DFT results

compound; symmetry; case; method; result; lab value
intermetallic CsBaBi; P6_3/mmc; -; r2SCAN+rVV10; "crystallographic density Dx 6.15 g/cc; ΔE vs. competing phases -43 meV/atom; cohesive energy per atom 2.79 eV per atom"; -
tungsten tetraboride; P6_3/mmc; without spin polarization; r²SCAN; ΔHf -0.24 eV per atom; -
CILaN2; P2_1/m; -; r2SCAN+rVV10; computed min. direct gap 2.47 eV; -
Lu10MgMn12C18; I-43m; -; r²SCAN; "site magnetic moment (max.) 1.68 μ_B; saturation magnetisation μ_0M_s 0.00 T; magnitude of the spin polarization at the Fermi level 0.0 %; energy advantage of parallel spin alignment over the best alternative arrangement -113 meV per magnetic atom"; -
N2SiSr; I-42d; -; the learned potential PET-MAD, at its own relaxed structure and not DFT's; "MLIP-relaxed volume 13.09 Å3/atom; MLIP formation energy (MLIP-relaxed structures) -1.336 eV per atom; ΔE_MLIP vs. competing phases (all phases MLIP-relaxed) 53 meV/atom"; N2SiSr (P21/c): volume 13.71 Å³/atom (150 K, diffraction)
Mn11O24Si; P2; compare: mixture; RPBE against the same mixture; energy above the competing-phase mixture (RPBE) 46 meV/atom; -
Mo2Br3Cl3; Amm2; -; r2SCAN+U+rVV10; total magnetic moment per atom 0.00 μ_B/atom; -
titanium vanadium phosphide TiVP; P-62m; -; the learned potential PET-OMATPES, at its own relaxed structure and not DFT's; "average atomic volume at the MLIP-relaxed geometry 13.52 Å3/atom; MLFF formation energy at the MLFF-optimized geometry -1.081 eV per atom; ML-predicted energy above hull at the ML-relaxed geometry 76 meV/atom"; -
lithium manganese hydride Li4MnH6; Im-3m; -; r²SCAN; cell volume per atom 9.1 Å3/atom; -
Ba2OTe; P4/nmm; -; r²SCAN; "crystallographic density Dx 5.37 g/cc; ΔE vs. competing phases -46 meV/atom; cohesive energy per atom 4.78 eV per atom"; -
iridium platinum boride Ir2Pt2B; R-3m; -; the learned potential PET-MAD, at its own relaxed structure and not DFT's; "MLIP-relaxed volume 13.30 Å3/atom; MLIP formation energy (MLIP-relaxed structures) -0.111 eV per atom; ΔE_MLIP vs. competing phases (all phases MLIP-relaxed) 53 meV/atom"; -
kesterite-type CZGeSe; -; -; r2SCAN+rVV10; "elastic shear modulus 30 GPa; Young's modulus 80 GPa"; -